Calculated properties

With rev-vdW-DF2, we obtain for rock-salt CrN in Fm-3m (remark: the same as without the splitting, since it is a metal in rev-vdW-DF2) a highest Γ phonon frequency (with NAC) of 544 1/cm.

Calculations on MnAl2O4 spinel in Fd-3m with r2SCAN+U yield a c33 of 273 GPa, a c44 of 112 GPa and a c66 of 112 GPa. As measured, it has a C44 of 124.9 GPa (single crystal, Brillouin scattering).

With BEEF-vdW, we obtain for TlSe-type thallium monosulfide a volume of 28.7 Å³ per atom. In the lab, TlS (I4/mcm) shows a volume of 25.76 Å³/atom (diffraction).

With HSE06, we obtain for seligmannite (AsCuPbS3) a calculated minimum vertical gap between the valence and conduction bands of 1.81 eV. Measurements on it find a band gap of 1.31 eV (orthorhombic).